Calculated properties

Task: estimate the PET-OMat-S (machine-learned potential) result for MnSb (manganese monoantimonide) (space group P6_3/mmc).
Answer: average volume per atom 20.1 Å³/atom
In experiments on it, the volume is 21.42 Å³/atom (diffraction).

Task: estimate the GW (G0W0 from PBE) result for SnSiC2 (space group P6_3mc).
Answer: computed Eg^dir 3.003 eV

Q: What does PBE give for rock salt vanadium(II) oxide (remark: doubtful: the cell is unstable against strain in DFT)?
A: The stiffness matrix element C11 is 453.1 GPa, the stiffness matrix element C12 is 139.6 GPa and the stiffness matrix element C44 is -79.42 GPa.

Task: estimate the PBEsol result for Be2C (space group Fm-3m).
Answer: average volume per atom 6.7 Å³/atom
In experiments on Be2C (Fm-3m), the volume is 6.77 Å³/atom (diffraction).